Computed values

compound; space group; case; theory; remark; result; observed
PdPt5Ge3; Amm2; -; GGA-PBEsol; -; electronic DOS in a window of about ±0.2 eV centered on the Fermi energy 0.213 states/eV per atom; -
CdZn3O4; P3m1; -; MACE-MPA-0 (machine-learned potential); -; average volume per atom 13 Å3/atom; -
Sr2SmCrTe5; Cmc2_1; -; GGA-PBE; -; formation energy from the elements -1.4 eV/atom; -
zirconium germanate (ZrGeO4); P-4m2; -; MACE-MPA-0 (machine-learned potential); -; softest optical mode frequency at q = 0 (negative if unstable) -69.00 cm^-1; -
In2AuCl3; P-3m1; under 3 GPa pressure; PET-OMat-S (machine-learned potential); -; average volume per atom 26 Å3/atom; -
Ca2Cr2SiO7; P-42_1m; -; PBE+U; -; formation energy from the elements -2.7 eV/atom; -
BaMnGe; P4/nmm; -2.4% (001) biaxial strain; GGA-PBE; -; out-of-plane strain ε⊥ for the (001) orientation 3.660 %; -
Ga2InB3N6; P3m1; -; LDA; -; electronic DOS in a window of about ±0.4 eV centered on the Fermi energy 0.216 states/eV per atom; -
MnFeNi2; P4/mmm; -; GGA-PBEsol; -; net magnetization 1.9 μB per atom; -
TiSi2GeO8; P-1; under 12 GPa pressure; r²SCAN; -; calculated bandgap 2.3 eV; -
tin dioxide (SnO2); R32; -; HSEsol; -; calculated bandgap 3.7 eV; SnO2 (tetragonal, P42/mnm): band gap = 3.6 eV
MgAl3; Cmmm; +3% (001) biaxial strain; MEAM (force field); -; "strain energy per atom 9.561 meV atom⁻¹; average in-plane stress (σxx + σyy)/2 (tensile > 0) 2.754 GPa"; -
Mn3PtN; R-3m; under 8 GPa pressure; LDA; -; net magnetization 0.0 μB per atom; -
Nb3MoS8; Cm; (100) plane strained biaxially by +2.4%, remaining dimensions unchanged; PBE+D3(BJ); -; "mean distance to the closest neighbouring atom 2.452 angstrom; shortest Nb nearest-neighbour distance 2.429 angstrom; maximum first-shell bond length around niobium 2.505 angstrom"; -
SnGe4S2Se3; R3m; -; PET-OMat-S (machine-learned potential); -; average volume per atom 24 Å3/atom; -
cubic potassium aluminate; -; -; GGA-PBE; -; calculated smallest direct gap 2.911 eV; -
MoSSe; P6_3mc; -; GW (G0W0 from PBE); -; calculated bandgap 1.0 eV; MoSSe (Janus 1H monolayer, P3m1): optical gap = 1.75 eV (monolayer, 77 K, photoluminescence)
K4HI3; P4/mmm; in the K4HBr3 lattice; GGA-PBEsol; -; "mean distance to the closest neighbouring atom 3.032 angstrom; average nearest-neighbor distance at the 6-coordinate I site 3.268 angstrom"; -
MgCd4O5; R3m; -; PBE+D3(BJ); -; average volume per atom 16 Å3/atom; -
BaCaTi2O6; P4/mmm; in the BaSrTi2O6 lattice; GGA-PBEsol; doubtful; hole effective mass (harmonic mean over directions) 1.194 m₀; -
CoIr2; P-3m1; +1% (0001) biaxial strain; GGA-PBE; -; average volume per atom 14 Å3/atom; -
SnSiO4; F-43m; -; GGA-PBE; -; calculated bandgap 2.6 eV; -
LaBiAl2O6; P4/mmm; -; GGA-PBEsol; -; electron effective mass m* 0.40 m₀; -
AlGaHfMoO8; Cm; -; HSE06@PBE; -; calculated smallest direct gap 3.802 eV; -
ScIn2GaO6; R3; uniaxial strain ∥ [1-100]: -1%; GGA-PBEsol; -; "c-axis length 14.24 angstrom; calculated density 6.314 g/cm³; mean distance to the closest neighbouring atom 2.024 angstrom; shortest Sc nearest-neighbour distance 2.042 angstrom; maximum first-shell bond length around scandium 2.183 angstrom; mean lateral strain ε_lat 0.340 %"; -
MgZn4Te5; R3m; -; GGA-PBEsol; -; electron effective mass m* 0.09 m₀; -
Zn2HfSnO6; P21/c; -3% biaxial strain in the (010) plane; GGA-PBE; -; calculated bandgap 2.8 eV; -
ScCu2InO4; P-3m1; -; LDA; -; bulk elastic modulus 154 GPa; -
In2PAs; P-4m2; -; GFN1-xTB (tight binding); -; average volume per atom 27 Å3/atom; -
TiTaW2; P-3m1; uniaxial strain ∥ [11-20]: +2%; LAK; -; "electronic DOS in a window of about ±0.4 eV centered on the Fermi energy 0.969 states/eV per atom; strain energy per atom 3.634 meV atom⁻¹; uniaxial stress (tension positive) 3.743 GPa"; -
Ga2SeS; -; atomically thin sheet, +1.5% equibiaxial in-plane strain; PET-OMAD-S (machine-learned potential); -; "strain energy per atom 3.711 meV atom⁻¹; mean in-plane stress (σxx + σyy)/2 (negative in compression) 1.323 N/m"; -
CrWN2; Pmm2; [010], [001] shear strain component = +3%; GGA-PBE; doubtful; "mean distance to the closest neighbouring atom 2.104 angstrom; shortest N nearest-neighbour distance 2.082 angstrom; maximum first-shell bond length around nitrogen 2.158 angstrom"; -